Within r2SCAN, MgMoF$_6$ (space group R$\bar{3}$, No. 148) is found to have a crystal density of 3.67 g/cc, a formation energy with respect to competing phases of -33 meV per atom and an energy of cohesion of 4.70 eV atom⁻¹.
Within r2SCAN, NbAs2 (space group C2/m) is found to have a K$_0$ of 135 GPa.
In experiments on SrCu2O2 (I41/amd), the band gap is 3.3 eV. SrCu$_2$O$_2$ (space group I4$_1$/amd, No. 141) was studied in r2SCAN, where its computed energy band gap equals 2.1 eV.
the Sc$_6$Se$_5$(10$\bar{1}$) surface (space group C2/m, No. 12) was studied in r2SCAN, where its surface energy γ equals 0.5 J/m2.
Ca$_3$Ga$_2$N$_4$ (space group C2/c, No. 15) was studied in derived from first-order quasi-harmonic phonons in HSE06 (with r2SCAN's k-mesh correction), where its adiabatic-to-isothermal elastic relaxation strength at 300 K with the HSE06 hybrid functional equals 12.58 parts per thousand.
The (10-11) surface of Cd5TeSe4 (space group P3m1) was studied in r2SCAN+rVV10 (remark: perhaps lowered by a distortion), where its surface energy γ equals 0.5 J/m2.
Within r2SCAN+rVV10, the (01-15) surface of Ta6C3N (space group R3) is found to have a surface energy γ of 3.4 J/m2.
Sr$_2$Ni(SeO$_3$)$_3$ (space group P$\bar{1}$, No. 2) was studied in r2SCAN+U, where its heat of formation equals -1.8 eV atom⁻¹.